When tetragonal SnSSe [I4₁md] (+0.5% strain applied along the [110] axis) is calculated with DFT (r2SCAN) (remark: without LO-TO splitting), the maximum zone-center phonon frequency (no LO-TO splitting) is 304 1/cm.

We ran DFT (r2SCAN) on monoclinic Zn₂Al [C2/m] (keeping the Au₂Al lattice) (remark: without LO-TO splitting) and found that its maximum zone-center phonon frequency (no LO-TO splitting) is 236 1/cm.

We ran PET-OMat-S (machine-learned potential) on tetragonal TaNi₆Sn [P4/mmm] (remark: without LO-TO splitting) and found that its maximum zone-center phonon frequency (no LO-TO splitting) is 248 1/cm.

We ran SOGGA on monoclinic indium pyrosilicate [C2/m] (+2% strain applied along the [001] axis) (remark: without LO-TO splitting) and found that its maximum zone-center phonon frequency (no LO-TO splitting) is 1124 1/cm. Experiment gives unstrained In2Si2O7 (C2/m) a highest zone-centre phonon of 1175 cm⁻¹ (infrared spectroscopy).

We ran DFT (PBEsol) on tetragonal Ag₃AuAl₄ [P4/mmm] (remark: without LO-TO splitting) and found that its maximum zone-center phonon frequency (no LO-TO splitting) is 316 1/cm.

We ran hybrid DFT (HSE06) on BiGaF6 [R-3] (remark: without LO-TO splitting) and found that its maximum zone-center phonon frequency (no LO-TO splitting) is 604 1/cm.

We ran PET-OMat-S (machine-learned potential) on LiBaTlSb2 [I-4m2] (remark: without LO-TO splitting) and found that its maximum zone-center phonon frequency (no LO-TO splitting) is 204 1/cm.

When orthorhombic dimanganese nitride [Pnnm] is calculated with DFT (r2SCAN) (remark: without LO-TO splitting), the maximum zone-center phonon frequency (no LO-TO splitting) is 538 1/cm.